DFT results

2H-AuAlO2 [P63/mmc], neutral O vacancy, 32-atom cell / PBEsol / calculated widest gap near the Fermi level 1.182 eV / calculated gap between filled and empty levels 1.182 eV
Mo4SeS3Te4, two-dimensional crystal / HSE06@PBE / calculated widest gap near the Fermi level 1.796 eV / calculated gap between filled and empty levels 1.796 eV
ordered Sc0.6In0.4N [C2/m], titanium-on-scandium substitution (Ti_Sc) (site 1 of 2), substitution level 1/9 / optB88-vdW / calculated widest gap near the Fermi level 1.301 eV / calculated gap between filled and empty levels 0.000 eV
2H-carborundum [P63mc], iron-on-silicon substitution (Fe_Si), substitution level 1/18 / PBE (remark: doubtful: the cell isn't fully relaxed) / calculated widest gap near the Fermi level 0.661 eV / calculated gap between filled and empty levels 0.000 eV [experiment: undoped SiC (2H, P63mc): band gap = 3.2 eV]
In2GaAlN4 [I-4] / PW91 / calculated widest gap near the Fermi level 1.020 eV / calculated gap between filled and empty levels 1.020 eV
β-trisilicon tetranitride, carbon-on-nitrogen substitution (C_N) (site 1 of 2), substitution level 1/24 / HSE06@PBE / calculated widest gap near the Fermi level 2.733 eV / calculated gap between filled and empty levels 2.290 eV / net spin moment of the cell 1 μB / largest spin moment on one atom 0.228 μB [experiment: undoped Si3N4 (amorphous): band gap = 5.0 eV (298 K)]
NaLiAl2O4 [Pc], magnesium-on-lithium substitution (Mg_Li), substitution level 1/4 / PBE+D3 / calculated widest gap near the Fermi level 3.611 eV / calculated gap between filled and empty levels 0.000 eV
Th2N2Se [I4/mmm], neutral selenium monovacancy (V_Se), 25-atom supercell / HSE06+D3(BJ) / calculated widest gap near the Fermi level 1.685 eV / calculated gap between filled and empty levels 0.891 eV
ordered Mg0.5Zn0.5O [R-3m], aluminum-on-zinc substitution (Al_Zn), substitution level 1/8 / MS2 / calculated widest gap near the Fermi level 2.266 eV / calculated gap between filled and empty levels 0.000 eV [experiment: Mg0.5Zn0.5O (alloy): band gap = 4.5 eV (film, metastable solid solution)]
cubic zinc fluorozirconate / HSE06 / calculated widest gap near the Fermi level 8.798 eV / calculated gap between filled and empty levels 8.798 eV
scheelite-type yttrium orthoarsenate / WC / calculated widest gap near the Fermi level 4.023 eV / calculated gap between filled and empty levels 4.023 eV
LaYAl2O6 [R32], neutral aluminum monovacancy (V_Al), 40-atom supercell / LDA / calculated widest gap near the Fermi level 4.446 eV / calculated gap between filled and empty levels 0.000 eV
Bi2FeAlO6 [R3], Pb substituting for Bi (site 1 of 2), 1 in 8 / PW91 / calculated widest gap near the Fermi level 0.606 eV / calculated gap between filled and empty levels 0.000 eV
ordered Si2.5Ge0.5N4 [Pm], neutral nitrogen monovacancy (V_N) (site 8 of 8), 28-atom supercell / PBE / calculated widest gap near the Fermi level 1.175 eV / calculated gap between filled and empty levels 0.000 eV
Sb6SeTe8 [P1], neutral antimony monovacancy (V_Sb) (site 1 of 6), 30-atom supercell / PBE / calculated widest gap near the Fermi level 0.513 eV / calculated gap between filled and empty levels 0.000 eV
Cd2Sn3O8 [C2/m] / PBE0@PBE / calculated widest gap near the Fermi level 3.272 eV / calculated gap between filled and empty levels 3.272 eV
ordered Hf0.5Zr0.5O2 [Pc] / PBE / calculated widest gap near the Fermi level 4.015 eV / calculated gap between filled and empty levels 4.015 eV
AlBN2, two-dimensional crystal / RPBE / calculated widest gap near the Fermi level 3.206 eV / calculated gap between filled and empty levels 3.206 eV
MgCd3Zn2O6 [P3m1] / HSEsol / calculated widest gap near the Fermi level 1.334 eV / calculated gap between filled and empty levels 1.334 eV
hexagonal zinc telluride [P63mc], ε_biaxial = +0.8%, strain plane (0001) / HSE03 / calculated widest gap near the Fermi level 1.817 eV / calculated gap between filled and empty levels 1.817 eV [experiment: ZnTe (P63mc): band gap = 2.3 eV (nanostructure, micro-photoluminescence of single nanowires at room temperature)]
stishovite (SiO2) [P42/mnm] / PBEsol / calculated widest gap near the Fermi level 5.020 eV / calculated gap between filled and empty levels 5.020 eV [experiment: optical gap = 8.75 eV (single crystal, 290 K, optical absorption threshold)]
SiGeC2 [P-4m2], N substituting for C (next to 4 Si), 1 in 16 / r²SCAN / calculated widest gap near the Fermi level 1.498 eV / calculated gap between filled and empty levels 0.000 eV
8H-zinc(II) sulfide / LDA / calculated widest gap near the Fermi level 1.738 eV / calculated gap between filled and empty levels 1.738 eV [experiment: band gap = 3.83 eV (8H)]
ordered Ge0.5Si0.5O2 [P21], neutral oxygen self-interstitial (O_i), 24-atom supercell / HSE06@PBE / calculated widest gap near the Fermi level 5.444 eV / calculated gap between filled and empty levels 5.444 eV